DFT results

Q: What does HSEsol give for Co2FePd (P3m1)?
A: The net moment is 1.9 μB per atom.

Q: What does DFT-PBEsol give for ordered In0.5Al0.5P0.5As0.5 (P3m1) (uniaxially strained by +3% along [1-100])?
A: The mean electron mass is 0.10 electron masses.

Task: estimate the HSE12 result for S2Se4V2W (P3m1) (spin-polarized, FM).
Answer: largest spin moment on one atom 1.354 μB

Task: estimate the DFT (r2SCAN) result for As3Bi4Se (Pm).
Answer: energy of formation -0.1 eV per atom

Task: estimate the LAK result for CoCuRu6 (Pm-3) (remark: doubtful).
Answer: net moment 0.9 μB per atom

Task: estimate the r2SCAN+rVV10 result for NiO4Pt (P-3m1) (uniaxially strained by -3% along [0001]).
Answer: hole mass (harmonic mean over directions) 2.344 m_e, energy relative to the unstrained cell 1.476 meV/atom and uniaxial stress, positive in tension -1.559 GPa

Q: What does PET-MAD-S 1.6 (machine-learned potential) give for MgHgZn3Se5 (Imm2)?
A: The energy of formation is -0.9 eV per atom.

Experimentally, Cu2ZnGeSe4 (I-42m) has a volume of 21.73 Å³/atom (diffraction).
Task: estimate the DFT-PBEsol result for Cu2ZnGeSe4 (Pmn21).
Answer: volume 21 Å³ per atom

Task: estimate the DFT-PBEsol result for Al3MgRh4 (Cmmm) (+0.5% biaxial strain parallel to (001)).
Answer: volume 13 Å³ per atom

Q: What does optB88-vdW give for Hf3In3Ti2 (Immm) (+3.6% [001]/[100] shear strain)?
A: The density of states within about 0.2 eV of the Fermi level is 0.824 states/eV per atom.

Q: What does DD-PBE0 give for C18H8N4O2 (C2/m) (uniaxially strained by +1% along [100])?
A: The computed smallest direct gap is 3.734 eV.

Q: What does DFT (r2SCAN) give for MgS4Ta2 (Imm2) (at 4 GPa)?
A: The volume is 18 Å³ per atom.